DFT results

Within GGA-PBEsol, ordered NiAs0.5Sb0.5 (P-6m2) is found to have a volume of 15.4 Å³/atom.
PbSb2O6 (R-3m) was studied in HSE06@PBE, where its theoretical smallest direct gap equals 3.460 eV.
TaWAl (P-6m2) was studied in r²SCAN, where its energy of formation equals 0.19 eV/atom.
Within GGA-PBEsol, Y2SiGeO7 (Cm) (uniaxial [010] strain of -2%) (remark: doubtful) is found to have a hole mass (harmonic mean over directions) of 2.569 m_e.
CaCo2S4 (Fd-3m) was studied in HSE, where its theoretical band gap equals 2.05 eV.
PbZnS2 (P-6m2) (in the SnZnS2 lattice) was studied in HSE, where its theoretical band gap equals 1.64 eV.
spinel Ni2GeO4 (+0.8% equibiaxial strain in (001)) was studied in PET-OMat-S (machine-learned potential), where its energy relative to the unstrained cell equals 1.055 meV/atom and its mean in-plane stress, positive in tension equals 2.067 GPa.
ordered GaP0.5As0.5 (P-4m2) was studied in GFN1-xTB (tight binding), where its volume equals 23.2 Å³/atom.
Within r²SCAN, GeTiCSn (P3m1) is found to have a volume of 18.6 Å³/atom.
Within WC, MoPtSi (I4mm) (in the MoGeSi lattice) is found to have a theoretical band gap of 0.00 eV.
K4Br3Cl (Im-3m) was studied in GGA-PBEsol, where its elastic constant C44 equals 6.06 GPa, its Poisson's ratio (Hill average) equals 0.278, its longitudinal speed of sound in a polycrystal equals 3.268 km/s, its transverse speed of sound in a polycrystal equals 1.814 km/s and its elastic Debye temperature equals 194.8 K.
Ag9InBi2 (P-6m2) was studied in PET-OMAD-S (machine-learned potential) (remark: without LO-TO splitting), where its top optical phonon equals 165 cm-1.
Within PET-MAD-S 1.6 (machine-learned potential), a two-dimensional (2D) nanosheet of Sb3GaSe4Te2 (+1% in-plane biaxial strain) is found to have an energy relative to the unstrained cell of 0.895 meV/atom and a mean in-plane stress, positive in tension of 0.527 N/m.
LaAg2Al3 (P6/mmm) was studied in r²SCAN, where its density of states within about 0.2 eV of the Fermi level equals 0.275 states/eV per atom, its shear modulus (Hill average) equals 54.97 GPa, its Young's modulus (Hill average) equals 137.3 GPa, its elastic constant C11 equals 155.3 GPa, its elastic constant C12 equals 54.23 GPa and its elastic constant C13 equals 55.69 GPa.
cubic perovskite YAlO3 (at 2.5 GPa) was studied in GGA-PBEsol (remark: without LO-TO splitting), where its top optical phonon equals 823 cm-1.
Within PET-OMat-S (machine-learned potential), InBN2 (P3m1) (remark: without LO-TO splitting) is found to have a top optical phonon of 1128 cm-1.
Within GGA-PBEsol, Cu7Zn (P2/m) (remark: without LO-TO splitting) is found to have a top optical phonon of 257 cm-1.
Within SevenNet-0 (machine-learned potential), cassiterite (SnO2) (+1% equibiaxial strain in (110)) (remark: without LO-TO splitting) is found to have a top optical phonon of 681 cm-1. Experiment gives unstrained SnO2 (rutile, P42/mnm) a highest zone-centre phonon of 779.5 cm⁻¹ (powder, 80 K, Raman spectroscopy).
La2NiAlO6 (P4/mmm) was studied in vdW-DF-C09 (remark: doubtful: it includes the strain energy of another functional's geometry), where its energy of formation equals -3.06 eV/atom.
NbN (P-62m) was studied in GGA-PBE, where its density of states within about 0.2 eV of the Fermi level equals 0.141 states/eV per atom.
Pb2SbF (P4/mmm) (in the Ba2SbF lattice) was studied in r²SCAN, where its density of states within about 0.2 eV of the Fermi level equals 0.233 states/eV per atom and its mean Fermi velocity equals 4.236 10⁵ m/s.
CrB-type NdGa (-2% equibiaxial strain in (010)) was studied in PET-OMat-S (machine-learned potential), where its volume equals 26.0 Å³/atom. Measurements on unstrained NdGa (Cmcm) find a volume of 26.04 Å³/atom (diffraction).
ordered Cd0.25Zn0.75Se0.75Te0.25 (Cm) was studied in GGA-PBEsol, where its lattice constant a equals 15.40 Å, its lattice constant b equals 4.117 Å, its lattice constant c equals 7.159 Å, its density equals 5.555 g/cm³, its mean distance to the nearest neighbour equals 2.506 Å and its β of the conventional cell equals 117.6 °.
KYSn2O6 (Amm2) (at 2.5 GPa) was studied in GGA-PBEsol, where its volume equals 12.9 Å³/atom.